Computed values

PBE run on orthorhombic nickel diphosphide (space group Pnnm) finished: volume per atom = 13.9 A^3/atom [experimental value: NiP2 (C2/c): volume = 14.59 Å³/atom (diffraction)]
r2SCAN run on rhombohedral potassium hexafluorobismuthate (space group R3̄), no spin finished: volume per atom = 19.0 A^3/atom [experimental value: KBiF6 (P-4c2): volume = 17.33 Å³/atom (diffraction)]
r2SCAN run on monoclinic sodium azide finished: volume per atom = 14.0 A^3/atom
r2SCAN run on monoclinic copper oxysulfate (space group C2/m) finished: volume per atom = 11.9 A^3/atom [experimental value: volume = 11.94 Å³/atom (diffraction)]
r2SCAN run on tetragonal cesium chromium trichloride (space group I4/mmm) finished: volume per atom = 79.8 A^3/atom [experimental value: CsCrCl3 (P63mc): volume = 28.38 Å³/atom (diffraction)]
r2SCAN run on rhombohedral tetraarsenic trisulfide (space group R3) finished: volume per atom = 24.6 A^3/atom [experimental value: As4S3 (Pnma): volume = 26.08 Å³/atom (diffraction)]
r2SCAN run on NbTcO4 (space group I41md) finished: volume per atom = 11.3 A^3/atom
r2SCAN run on hexagonal Sn₂Cs (space group P6₃/mmc) finished: volume per atom = 42.1 A^3/atom
HSE06 run on orthorhombic CuLaBaTeSe₂ (space group Cmcm) finished: volume per atom = 31.1 A^3/atom
r2SCAN+rVV10 run on orthorhombic SnMgLi₂Se₄ (space group Pmn2₁) finished: volume per atom = 25.4 A^3/atom
r2SCAN+D4 run on As2O3 (space group Fdd2) finished: volume per atom = 16.5 A^3/atom [experimental value: As2O3 (P21/c): volume = 15.41 Å³/atom (diffraction)]
r2SCAN run on monoclinic Cu₃TlSe₂ (space group C2/m) finished: volume per atom = 19.7 A^3/atom
r2SCAN run on orthorhombic PtIrEu₂ (space group Amm2) finished: volume per atom = 23.7 A^3/atom
r2SCAN run on tetragonal NbScC₂ (space group P4/mmm), no spin finished: volume per atom = 11.7 A^3/atom
r2SCAN run on tetragonal Co₄FeTiSi₂ (space group I4₁/amd) finished: volume per atom = 11.3 A^3/atom
r2SCAN+U+rVV10 run on monoclinic Sr₄ZnCrO₁₀C₂ (space group C2) finished: volume per atom = 12.9 A^3/atom
r2SCAN+U run on monoclinic CuNiSe₂O₆ (space group P2₁/c) finished: volume per atom = 11.3 A^3/atom
r2SCAN run on Ca2Ni3Ge2Si2 (space group P-4m2) finished: volume per atom = 17.1 A^3/atom
r2SCAN+rVV10 run on cubic YAgRb₂Cl₆ (space group Fm3̄m) finished: volume per atom = 29.4 A^3/atom
r2SCAN+U run on orthorhombic Pt₂CoNiO₆ (space group Cmmm) finished: volume per atom = 10.6 A^3/atom
r2SCAN+rVV10 run on tetragonal ReAg₂I₂Cl₄ (space group I4/mmm) finished: volume per atom = 27.1 A^3/atom
r2SCAN+U run on rhombohedral Co₃Ni₃O₈ (space group R3̄m) finished: volume per atom = 9.7 A^3/atom
r2SCAN+U run on triclinic VP₂O₇ (space group P1) finished: volume per atom = 10.7 A^3/atom [experimental value: VP2O7 (P21): volume = 12.38 Å³/atom (diffraction)]
r2SCAN run on monoclinic RuMnY₂O₆ (space group P2₁/c) finished: volume per atom = 11.1 A^3/atom
r2SCAN run on epsilon-iron monosilicide (space group P2₁3), no spin finished: volume per atom = 10.7 A^3/atom
PBE run on tetragonal Ru₂MgP₂ (space group I4/mmm) finished: volume per atom = 15.1 A^3/atom
r2SCAN+U run on orthorhombic HfMnO₃ (space group Pnma) finished: volume per atom = 11.8 A^3/atom
PBE run on tetragonal AuPt₂CaGe (space group P4/nmm) finished: volume per atom = 19.6 A^3/atom
r2SCAN+rVV10 run on CoFeO2(OH)2 (space group Pm) finished: volume per atom = 8.4 A^3/atom
r2SCAN run on tetragonal CoLaGe (space group P4/nmm) finished: volume per atom = 20.9 A^3/atom [experimental value: volume = 20.60 Å³/atom (diffraction)]
PBE run on orthorhombic Lu₃LaO₆ (space group Pmc2₁) finished: volume per atom = 14.2 A^3/atom
r2SCAN run on monoclinic VFeCaO₅ (space group C2/c) finished: volume per atom = 12.2 A^3/atom